Calculated properties

- WC-type MoP, (0001) in-plane biaxial strain of +1%: PBEsol+DMFT calculated E_g 0.00 eV [observed: unstrained MoP (P-6m2): band gap = 0 eV (a metal, no gap)]
- cubic BN: DD-r²SCANH calculated E_g 6.59 eV [observed: band gap = 6.4 eV (zincblende, 300 K)]